formula & space group & case & theory & remark & result & lab value \\
\hline
Sc3IrZn2 & I4/mmm & I4/mmm order with 67% unlike pairs & PET-OMat-S (machine-learned potential) & - & G_VRH 43.77 GPa; modulus of elasticity (Hill average) 114.0 GPa; highest zone-center phonon frequency of the computed cell 257.3 cm^-1; E − E(P4/mmm ordering) -14.88 meV/atom; Poisson's ratio ν_H in the Hill approximation 0.303; longitudinal sound velocity v_l (polycrystalline) 4.687 km/s & - \\
YMn3In9 & C2/m & - & PBEsol & - & average distance from the In site to its first coordination shell 3.141 Å & - \\
YGa3N4 & Pmm2 & - & r²SCAN & - & Θ_D (elastic) 466.1 K & - \\
Bi2Hf6Zn & P-62m & - & PBEsol & - & density of states within about 0.2 eV of the Fermi energy 0.424 states/eV per atom & - \\
rock-salt SnTe & Fm-3m & - & PBEsol+SOC & doubtful: it includes the strain energy of another functional's geometry & relative energy vs. the I4/mmm polymorph -82.93 meV/atom & - \\
Ba2FePtZn6 & Fm-3m & - & AM05 & doubtful: it includes the strain energy of another functional's geometry & formation energy from the elements -0.17 eV atom⁻¹ & - \\
Y2ScBN4 & I-4m2 & - & r²SCAN & - & absorption edge at α = 10 μm⁻¹ 1.211 eV; 589 nm reflectivity 30.60 %; real part of the complex refractive index at 589 nm 3.090; optical constant k at λ = 589 nm 1.040; real part of the complex refractive index at 193 nm 2.251; optical constant k at λ = 193 nm 1.474 & - \\
IrLiSn2 & Cmcm & - & r²SCAN & - & volume per atom 20.1 A^3/atom & - \\
CoGa2HgSr & P4/mmm & - & PBEsol & - & density of states within about 0.2 eV of the Fermi energy 0.594 states/eV per atom & - \\
In7Te & Fm-3m & +0.8% uniaxial strain parallel to [111] & LDA & doubtful: the k-mesh, or the interpolation on it, may be too coarse & density of states within about 0.2 eV of the Fermi energy 0.380 states/eV per atom & - \\
Ir5Sn2 & P4/mmm & - & HSE06 & - & K_0 208 GPa & - \\
SeZn & P63/mmc & - & RPA@r2SCAN & - & formation energy from the elements -0.59 eV atom⁻¹ & SeZn (F-43m): formation enthalpy = -163.2 kJ/mol, or -0.8457 eV/atom (298 K) \\
BaBiLi & P63/mmc & - & PBEsol & without LO-TO splitting & highest-frequency Γ mode without LO–TO splitting 322 cm^-1 & - \\
AgGa2PSe2 & I-4m2 & - & PBEsol & - & formation energy from the elements -0.39 eV atom⁻¹ & - \\
Bi12HfO20 & I23 & biaxial ε_∥ = +1.2%, (001) plane & r²SCAN & - & computed energy gap 2.71 eV & - \\
In5N2P2Sb & R3m & at 3 GPa & r²SCAN & - & volume change -3.736 % & - \\
FeIr4Ru & P2/m & - & rev-vdW-DF2 & - & density of states within about 0.2 eV of the Fermi energy 1.016 states/eV per atom; spin polarization P close to the Fermi level 3.48 %; largest local spin magnetic moment μ_spin 1.851 μ_B & - \\
zinc-blende CdTe & - & - & r²SCAN & - & m_h* (harmonic average over directions) 0.206 m_0; G_VRH 14.15 GPa; modulus of elasticity (Hill average) 38.05 GPa; elastic stiffness coefficient c11 51.89 GPa; elastic stiffness coefficient c12 35.06 GPa & hole mass = 0.72 mₑ (of the heavy hole), shear modulus = 13.9 GPa (polycrystal), Young's modulus = 37 GPa (zincblende), C11 = 53.5 GPa (cubic), C12 = 38.4 GPa (zincblende) \\
N7Ti5VZr & R3m & - & MACE-MPA-0 (machine-learned potential) & - & volume per atom 9.8 A^3/atom & - \\
Cs2F5In & P4/mmm & biaxial ε_∥ = +1.5%, (001) plane & HSE06 & - & computed energy gap 7.00 eV & - \\
PbS2 & I4/mcm & - & LDA & - & volume per atom 22.6 A^3/atom & - \\
BrCs2N3 & P4/mbm & - & HSEsol & - & computed minimum direct energy gap 5.136 eV & - \\
Al2Se3 & C2/c & - & HSE06 & - & computed minimum direct energy gap 1.307 eV & Al2Se3 (wurtzite, P63mc): band gap = 3.1 eV (298 K) \\
rosiaite-type MnO6Sb2 & - & - & r²SCAN & - & formation energy from the elements -1.73 eV atom⁻¹ & - \\
BCFeHf & P4/nmm & - & PBEsol & not the ground state & density of states within about 0.2 eV of the Fermi energy 0.327 states/eV per atom; spin polarization P close to the Fermi level -41.23 %; G_VRH 128.4 GPa; modulus of elasticity (Hill average) 329.1 GPa; elastic stiffness coefficient c11 384.4 GPa; elastic stiffness coefficient c12 244.2 GPa & - \\
K6Fe2O5 & Cm & +1.6% uniaxial strain along [001] & PBEsol & doubtful & effective mass of electrons 1.55 m_0 & - \\
Bi2MgPb & P4/mmm & - & PET-OMat-S (machine-learned potential) & without LO-TO splitting & highest-frequency Γ mode without LO–TO splitting 135 cm^-1 & - \\
Cd2SSeTe3Zn3 & Cm & ordered Cm structure with 56% unlike-atom pairs & Stillinger-Weber (force field) & - & volume per atom 27.4 A^3/atom & - \\
BaK2O4Pt & I-4m2 & biaxial ε_∥ = +2%, (001) plane & r²SCAN & - & volume per atom 17.8 A^3/atom & - \\
WMo2Se4Te2 & P-6m2 & - & r2SCAN+D3(BJ) & - & volume per atom 22.7 A^3/atom & - \\
Ag4BaY & F-43m & - & PBEsol & - & formation energy from the elements -0.11 eV atom⁻¹ & - \\
B6Ta2W & R-3m & +2% uniaxial strain parallel to [11-20] & MS-PBEl & - & volume per atom 9.1 A^3/atom & - \\